DFT results

At the PBEsol+DMFT level, a 2D sheet of CrSCl (Pmmn, #59) (2L) shows a theoretical band gap of 1.16 eV.
At the LDA level, Au2Sb (0001) (P63/mmc, #194) (t_film = 17.1 Å) shows a theoretical band gap of 0.00 eV.
At the PBEsol+SOC level, Nd2Fe2O3Se2 (I4/mmm) shows a theoretical band gap of 0.00 eV.
According to optPBE-vdW, Y3Ir (010) (Pnma, #62) (t_film = 9.2 Å) has a theoretical band gap of 0.00 eV. Measurements on bulk Y3Ir (Pnma) find a band gap of 0 eV (metallic, no gap).
At the MS2 level, Ta2WB6 (R-3m) shows a theoretical band gap of 0.00 eV.
At the r²SCAN level, Na2Ta2SeS3 (11-20) (P3m1, #156) (t_film = 6.8 Å) shows a theoretical band gap of 0.00 eV.
At the N12-SX level, a sheet of Al2Se5 (C2/m) (2 layers) shows a theoretical band gap of 2.35 eV.
According to HSE06, the (11-20) surface of NaZr2AsTe2 (R-3m) (4.0 Å film) has a theoretical band gap of 0.34 eV.
At the HSE06 level, MoPd2Ge3 (010) (Pmc21, #26) (t_film = 9.3 Å) shows a theoretical band gap of 0.00 eV.
At the vdW-DF2 level, the (11-20) surface of NbWSi2C4 (P3m1) (7.8 Å film) shows a theoretical band gap of 0.00 eV.
According to HSEsol, CaYCu2Ga4 (110) (Amm2, #38) (t_film = 8.9 Å) has a theoretical band gap of 0.00 eV.
According to HSE06, Cs4SeSO6 (P3m1, #156) has a theoretical band gap of 5.16 eV.
According to HSE12, Mg3Zn3S5Se (010) (Cm, #8) (t_film = 5.9 Å) has a theoretical band gap of 3.99 eV.
According to HSE06, Pd5Au2Sb (100) (I4/mmm, #139) (t_film = 10.2 Å) has a theoretical band gap of 0.00 eV.
According to HSEsol, TiMoGe4 (F222, #22) has a theoretical band gap of 0.00 eV.
At the HSE06 level, Mg4MnSTe4 (100) (I-4, #82) (t_film = 4.9 Å) shows a theoretical band gap of 2.18 eV.
At the HSE06 level, Sc2MnFeCGe2 (010) (Cm, #8) (t_film = 7.3 Å) shows a theoretical band gap of 0.00 eV.
According to PBEsol+D3(BJ), BaSrAgSbO6 (I-4, #82) has a theoretical band gap of 0.70 eV.
At the r²SCAN level, CaCoGa4 (001) (Pmma, #51) (t_film = 6.8 Å) shows a theoretical band gap of 0.00 eV.
According to HSE12, MgAgF4 (P21/c) has a theoretical band gap of 0.00 eV.
At the mTASK level, Ga4BiSb3 (P-43m) (remark: doubtful: so small a gap may close between the k-points) shows a theoretical band gap of 0.08 eV.
According to HISS, La3Cu (100) (Pnma, #62) (t_film = 7.0 Å) has a theoretical band gap of 0.00 eV.
At the vdW-DF-C09 level, the (101) surface of SrRuZnP (P4/nmm) (11.1 Å film) shows a theoretical band gap of 0.00 eV.
According to HSE06+D3, Bi8Te9S3 (Pm, #6) has a theoretical band gap of 1.18 eV.